C3H8N2O (P21/c): theory against experiment

Volume. Measurements give 9.08 Å³/atom (297 K, diffraction). Calculations give 8.14 Å³/atom with r2SCAN+rVV10.